DFT results

With GGA-PBE, we obtain for CoNiSi₄ (P4/mmm, #123) a lattice parameter a of 3.812 Å and a c lattice constant of 5.365 Å.

With PBE0@PBE, we obtain for a (112̄0)-oriented ordered Ga₀.₅Al₀.₅N surface (P3m1, #156) (9.5 Å thick layer) a calculated E_g (direct) of 4.204 eV.

With GW (G0W0@PBEsol), we obtain for ordered Ga₀.₂₅Al₀.₇₅N (Pm, #6) a calculated electronic band gap of 4.80 eV. Experimentally, Ga0.25Al0.75N (alloy, wurtzite, P63mc) has a band gap of 5.25 eV (film, 300 K, deep-UV photoluminescence).

Calculations on the neutral Al vacancy (V_Al) in AlPO₄ (I4̄, #82) (referenced to the elemental phases, 30 atoms per supercell, biaxial ε_∥ = -1% in (001)) with MACE-MPA-0 (machine-learned potential) yield a ΔE_f of 13.05 eV.